{"compound": "KBa4Sr3Bi3Te3", "space_group": "R3", "method": "HSE06 hybrid DFT", "calculated minimum vertical gap between the valence and conduction bands [eV]": 1.77, "calculated Eg^SOC [eV]": 1.30}
{"compound": "CdInBr3", "space_group": "Pnma", "method": "HSE06 hybrid DFT", "calculated minimum vertical gap between the valence and conduction bands [eV]": 2.91, "calculated Eg^SOC [eV]": 2.63}
{"compound": "MgZnAlO2(BO3)", "space_group": "Pmc21", "method": "r2SCAN meta-GGA", "calculated minimum vertical gap between the valence and conduction bands [eV]": 4.92}
{"compound": "LiInHfS4", "space_group": "P4122", "method": "HSE06 hybrid DFT", "calculated minimum vertical gap between the valence and conduction bands [eV]": 2.55}
{"compound": "BBO (BaB2O4)", "space_group": "P21/c", "method": "HSE06 hybrid DFT", "calculated minimum vertical gap between the valence and conduction bands [eV]": 6.79}
{"compound": "chromium niobate (CrNbO4)", "space_group": "I41md", "method": "r2SCAN meta-GGA", "calculated minimum vertical gap between the valence and conduction bands [eV]": 1.90, "measured": "CrNbO4 (alloy, P42/mnm): band gap = 2.39 eV (UV-vis diffuse reflectance)"}
{"compound": "Sr2MgCdAs2Se", "space_group": "R3m", "method": "HSE06 hybrid DFT", "calculated minimum vertical gap between the valence and conduction bands [eV]": 1.69, "calculated Eg^SOC [eV]": 1.59}
{"compound": "Ag2AlBSe4", "space_group": "I-4", "method": "HSE06 hybrid DFT", "calculated minimum vertical gap between the valence and conduction bands [eV]": 2.46}
{"compound": "MgTiN2", "space_group": "R-3m", "method": "HSE06 hybrid DFT", "calculated minimum vertical gap between the valence and conduction bands [eV]": 2.59, "density ρ [g/cm^3]": 4.30, "decomposition energy (negative if stable) [meV atom⁻¹]": -122}
{"compound": "Na6Mg3Si4Se12", "space_group": "P2", "method": "HSE06 hybrid DFT", "calculated minimum vertical gap between the valence and conduction bands [eV]": 3.44, "calculated Eg^SOC [eV]": 3.28}
{"compound": "KCuS", "space_group": "Pnma", "method": "HSE06 hybrid DFT", "calculated minimum vertical gap between the valence and conduction bands [eV]": 3.00}
{"compound": "NaYP2S6", "space_group": "P-1", "method": "HSE06 hybrid DFT", "calculated minimum vertical gap between the valence and conduction bands [eV]": 3.61, "calculated Eg^SOC [eV]": 3.57}